Q: What does HSE06+D3 give for monoclinic C4O2Se4 [P21/c, No. 14] (at 1.5 gigapascals)?
A: The volume is 17.9 Å³/atom.

Q: What does OFR2 give for tetragonal ZnAgSbO4 [I-4, No. 82]?
A: The volume is 15.8 Å³/atom.

Q: What does HSE give for orthorhombic ScSi [Pnma, No. 62]?
A: The volume is 17.9 Å³/atom.

Q: What does optPBE-vdW give for trigonal GaZn2Co3 [P-3m1, No. 164]?
A: The volume is 12.0 Å³/atom.

Q: What does GGA-PBEsol give for rhombohedral PtCo7Nb3Ti [R3m, No. 160]?
A: The volume is 12.6 Å³/atom.

Q: What does PET-OMat-S (machine-learned potential) give for cubic BiY2Se [Fd-3m, No. 227]?
A: The volume is 27.8 Å³/atom.

Task: estimate the r2SCAN+D3(BJ) result for triclinic C4H20B4Cl2N2O6 [P-1, No. 2] (+2.4% axial strain in the [010] direction).
Answer: volume 9.3 Å³/atom

Q: What does r²SCAN give for tetragonal IrV7 [I4/mmm, No. 139]?
A: The volume is 13.2 Å³/atom.

Q: What does AM05 give for hexagonal Pd2Ge [P63/mmc, No. 194]?
A: The volume is 14.5 Å³/atom.

Task: estimate the r²SCAN result for monoclinic Mo4WSc [C2/m, No. 12] (-2% axial strain in the [001] direction).
Answer: volume 16.2 Å³/atom

Q: What does r²SCAN give for cubic ordered Ba0.5Sr0.5TiO3 [Fm-3m, No. 225]?
A: The volume is 12.4 Å³/atom.

Task: estimate the r2SCAN+D3(BJ) result for rhombohedral CS14 [R-3m, No. 166].
Answer: volume 25.6 Å³/atom
Experiment gives it a volume of 25.30 Å³/atom (diffraction).

Q: What does MACE-MPA-0 (machine-learned potential) give for SmLiO2 [R-3m]?
A: The volume is 16.6 Å³/atom.

Q: What does PET-OMat-S (machine-learned potential) give for tetragonal Ga3CrMn2 [P4/mmm, No. 123] (remark: not the ground state)?
A: The volume is 13.6 Å³/atom.

Task: estimate the MS0 result for cubic NbHfF6 [Fm-3m, No. 225].
Answer: volume 17.7 Å³/atom

Task: estimate the PET-OMat-S (machine-learned potential) result for tetragonal Cu2IrCoHf2Sc2 [P-4m2, No. 115] ((100) in-plane biaxial strain of +3%).
Answer: volume 17.2 Å³/atom

Task: estimate the DFT-LDA result for orthorhombic CClF3 [Cmc21, No. 36] (at 6 gigapascals).
Answer: volume 11.2 Å³/atom

Q: What does GGA-PBEsol give for tetragonal Nb4TiC4 [I4/m, No. 87] (+2% axial strain in the [110] direction)?
A: The volume is 12.1 Å³/atom.

Q: What does EAM (force field) give for Ti7Ni6 [R-3m]?
A: The volume is 14.2 Å³/atom.

Q: What does r²SCAN give for orthorhombic Ni4YLaSi4 [Cmmm, No. 65]?
A: The volume is 15.5 Å³/atom.

Task: estimate the GGA-PBEsol result for trigonal BaSi2 ((11-20) in-plane biaxial strain of +1.5%).
Answer: volume 25.0 Å³/atom
In the lab, unstrained BaSi2 (P-3m1) shows a volume of 25.20 Å³/atom (diffraction).

Task: estimate the MACE-MPA-0 (machine-learned potential) result for rhombohedral Ca3TeO6 [R-3, No. 148].
Answer: volume 13.7 Å³/atom

Task: estimate the PET-MAD-S 1.6 (machine-learned potential) result for tetragonal CuBaTe2 [P4/nmm, No. 129] ((001) in-plane biaxial strain of +1%).
Answer: volume 31.2 Å³/atom

Task: estimate the SOGGA result for simple hexagonal Ge.
Answer: volume 18.0 Å³/atom
Experiment gives Ge (Fd-3m) a volume of 22.64 Å³/atom (298 K, diffraction).

Q: What does r²SCAN give for orthorhombic Ti4ZnCaO8 [Amm2, No. 38]?
A: The volume is 10.2 Å³/atom.

Task: estimate the GGA-PBEsol result for Ag8CuBi3 [P3m1].
Answer: volume 20.2 Å³/atom

Task: estimate the r²SCAN result for orthorhombic InAl2As3 [Cmc21, No. 36] (+1.5% axial strain in the [001] direction).
Answer: volume 24.8 Å³/atom

Task: estimate the rMS-RPBEl result for AgSO4 [I-4] (remark: doubtful: it relaxed to a cell whose proportions differ from the given one's by over 8%).
Answer: volume 15.8 Å³/atom

Task: estimate the r²SCAN result for tetragonal ordered CuIn0.5Ga0.5S2 [I-42m, No. 121].
Answer: volume 19.8 Å³/atom

Q: What does GGA-PBEsol give for tetragonal Ag4Cu4Co [I4/mmm, No. 139] (remark: not the ground state)?
A: The volume is 13.7 Å³/atom.

Task: estimate the r²SCAN result for trigonal Zn2MgSe3 [P-3m1, No. 164].
Answer: volume 19.4 Å³/atom

Task: estimate the PET-MAD-S 1.6 (machine-learned potential) result for rhombohedral Ni3VTi2 [R-3m, No. 166] (-2% axial strain in the [1-100] direction).
Answer: volume 12.7 Å³/atom